formula & space group & case & functional & remark & result & measured \\
\hline
In5GaSe6 & No. 8 & - & PBE+D3(BJ) & - & mean atomic volume 28.5 Å^3/atom & - \\
Si6Ge5Sn & P3m1 & - & DFT (PBEsol) & - & average DOS within approximately ±0.4 eV of the Fermi level 0.085 states/eV per atom & - \\
ordered Ga0.625Al0.375N & No. 156 & substitutional Hg on the Ga site (Hg_Ga) (site 2 of 5), 1/15 substitution & DFT (PBEsol) & doubtful: it includes the strain energy of another functional's geometry & substitution energy E_sub 5.10 eV & - \\
SnO & No. 31 & ultrathin sheet, 4-layer-thick film & PBE+D3(BJ) & - & IP 4.88 eV & SnO (P4/nmm): ionisation energy = 4.65 eV (film, p-type, measured in air, photoelectron spectroscopy in air) \\
Si2N2O & No. 44 & - & DFT (PBE) & - & static dielectric constant 6.3 & Si2N2O (Cmc21): static permittivity = 6.17 (dielectric measurement at 1 MHz) \\
Ge4Si3 & No. 8 & neutral Ge monovacancy (V_Ge) (site 6 of 8), 42-atom supercell, Ge-rich conditions & DFT-LDA & doubtful: it includes the strain energy of another functional's geometry & formation energy E_f 2.79 eV & - \\
ordered In0.5Ga0.5Se & No. 164 & - & r2SCAN+D3(BJ) & - & harmonic average of the effective mass of holes over crystal directions 0.221 m0 & - \\
InGaNSb & R3m & - & PW91 & - & mean atomic volume 23.0 Å^3/atom & - \\
YScInAlO6 & R3 & - & SCAN & - & mean atomic volume 11.7 Å^3/atom & - \\
CaMgTe2 & No. 156 & neutral Ca-on-Mg antisite (Ca_Mg), biaxially strained by +1.2% in the (0001) plane, cell of 36 atoms & DFT (PBEsol) & - & average displacement of first-nearest-neighbor atoms away from the defect site 0.194 Å; maximum host-atom displacement Δr_max 0.494 Å & - \\
InGaAlP3 & No. 8 & (010)-oriented surface, 8.0 Å slab & HSE06@PBE & - & E_vac − E_CBM 3.76 eV & - \\
Hf2ZrC3 & No. 164 & - & MACE-MPA-0 (machine-learned potential) & - & mean atomic volume 12.8 Å^3/atom & - \\
W2MoGe3Si3 & No. 8 & (010)-oriented surface, 9.3 Å slab & DFT (PBE) & - & theoretical band-gap energy 0.00 eV & - \\
ordered Mg0.5Zn0.5O & No. 166 & (11-20)-oriented surface, 9.1 Å slab & DFT-LDA & doubtful: it includes the strain energy of another functional's geometry & specific surface energy 2.30 J m⁻² & - \\
InGaMgO4 & No. 160 & - & PBE+rVV10L & - & theoretical width of the largest electronic gap close to EF 2.121 eV; theoretical ε(lowest unoccupied) − ε(highest occupied) 2.121 eV & - \\
In3Ga4AlN8 & No. 6 & - & HSE06 hybrid DFT & - & theoretical width of the largest electronic gap close to EF 1.906 eV; theoretical ε(lowest unoccupied) − ε(highest occupied) 1.906 eV & - \\
Al3InGa2N6 & No. 1 & substitutional Mn on the Al site (Mn_Al) (site 2 of 3), 1/9 substitution & DFT (PBE) & doubtful & maximum spin magnetic moment on a single atom 2.999 μ_B & - \\
Hg5ZnSe3Te3 & No. 8 & - & DFT (PBEsol) & - & theoretical band-gap energy 0.00 eV & - \\
Na2Cu2TeO6 & C2/m & V substituting for Te, 1 in 4 & DFT (PBEsol) & - & total spin moment per cell 1 μ_B; maximum spin magnetic moment on a single atom 0.541 μ_B & - \\
ZrS2 & - & ultrathin sheet & GLLB-SC & - & harmonic average of the effective mass of holes over crystal directions 0.326 m0 & - \\
LiCuS & No. 131 & - & r2SCAN meta-GGA & - & mean atomic volume 14.3 Å^3/atom & - \\
HfSSe & No. 156 & ultrathin sheet, 1-layer slab & vdW-DF-cx & doubtful: it includes the strain energy of another functional's geometry & heat of formation -1.52 eV per atom & - \\
NbSe2 & P63/mmc & - & PET-OMAD-S (machine-learned potential) & doubtful: it includes the strain energy of another functional's geometry & heat of formation -0.89 eV per atom & - \\
NbAs2 & No. 12 & (100)-oriented surface, 16.4 Å slab & r2SCAN meta-GGA & - & E_vac − EF 4.74 eV & - \\
Fe3Ge & No. 221 & (111)-oriented surface, 6.3 Å slab & DFT-LDA & - & maximum spin magnetic moment on a single atom 2.480 μ_B & - \\
α-quartz SiO2 & - & (0001)-oriented surface, 10.9 Å slab & HSE06@PBE & - & E_vac − E_CBM 3.96 eV & SiO2 (amorphous): electron affinity = 0.9 eV (298 K) \\
ordered Ge0.7Sn0.1Si0.2 & No. 44 & - & DFT (PBE) & - & heat of formation 0.05 eV per atom & - \\
ordered PdTe1.25S0.75 & No. 146 & - & PW91 & - & theoretical band-gap energy 0.00 eV & - \\
InAlPAs & No. 160 & (11-20)-oriented surface, 8.2 Å slab & DFT (PBEsol) & - & E_vac − E_CBM 4.13 eV & - \\
TiAl & - & (110) film, about 8 Å thick ({100} on the underlying cubic axes), with Ga for the outermost Al & DFT (PBE) & - & net magnetic moment μ 0.12 Bohr magnetons per atom & - \\
4H-SiC & No. 186 & neutral Si-on-C antisite (Si_C) (site 1 of 2), 32-atom supercell, C-rich conditions & DFT (PBEsol) & - & formation energy E_f 5.20 eV & - \\
PbSb2O6-type SrSb2O6 & - & neutral O monovacancy (V_O), supercell size: 27 atoms, reference: pure elements & DFT (PBEsol) & doubtful: it includes the strain energy of another functional's geometry & formation energy E_f 3.80 eV & - \\